Computed values

Formula, Symmetry, System, Functional, Remark, Result, experiment
SrAl2HfO6, Imm2, -, SevenNet-0+D3(BJ) (machine-learned potential), without LO-TO splitting, highest optical phonon frequency at Γ 783 cm^-1, -
Bi2Se, P-3m1, +1.2% biaxial strain in the (10-10) plane, SevenNet-l3i5 (machine-learned potential), -, elastic strain energy 1.360 meV per atom; ⟨σ∥⟩ (tension positive) 0.554 GPa, -
Co4SiGe, P-6m2, -, PBEsol, -, cell volume per atom 10.7 Å³ per atom, -
MoSe2, -, "nanosheet, uniaxially strained by +0.5% along a shortest lattice vector", PET-MAD-S 1.6 (machine-learned potential), without LO-TO splitting, highest optical phonon frequency at Γ 350 cm^-1, -
WMoP2Cl2, P-6m2, at 6 GPa, LDA, -, "near-Fermi-level density of states (DOS, window half-width ≈ 0.2 eV) 0.651 states/eV per atom", -
Zn6CN2Te, Pmn2_1, -, PET-MAD-S 1.6 (machine-learned potential), -, lowest optical-branch frequency at the BZ center (negative for an imaginary mode) 34.61 cm^-1, -
YLuO3, P2_1/m, -, LDA, -, mh* (harmonic average over directions) 0.900 m₀, -
Ba2ZrHfO6, Fm-3m, -, PBE, -, mh* (harmonic average over directions) 1.152 m₀, -
ScPb2TaO6, Amm2, uniaxially strained by +0.5% along [001], PBEsol0, -, calculated VBM–CBM gap 4.48 eV, -
cubic AlAs, -, uniaxially strained by +4.5% along [001], GFN1-xTB (tight binding), -, cell volume per atom 22.0 Å³ per atom, unstrained AlAs (F-43m): volume 22.67 Å³/atom (diffraction)
NiY2O4, I4/mmm, -, r²SCAN, -, net magnetic moment μ 0.28 μB per atom, -
WC-type NbN, P-6m2, -, PBE, -, cell volume per atom 10.9 Å³ per atom, volume 10.44 Å³/atom (diffraction)
CrPtAs, P-62m, -, LDA, doubtful: it includes the strain energy of another functional's geometry, ΔHf 0.05 eV per atom, -
Na3H6TaO7, R3, -, PBE, -, density ρ 3.469 g cm⁻³; average nearest-neighbor distance 1.474 Å; lattice constant a 8.759 Å; c-axis length 7.954 Å; mean bond length between the Ta site and its 4 nearest neighbours 1.876 Å, -
Sn2GeC, P3m1, -, MS2, -, average band velocity magnitude at EF 4.039 10⁵ m/s, -
Ba2YInSe5, Cmc2_1, -, r²SCAN, -, longest Se bond length in the first coordination shell 2.959 Å, -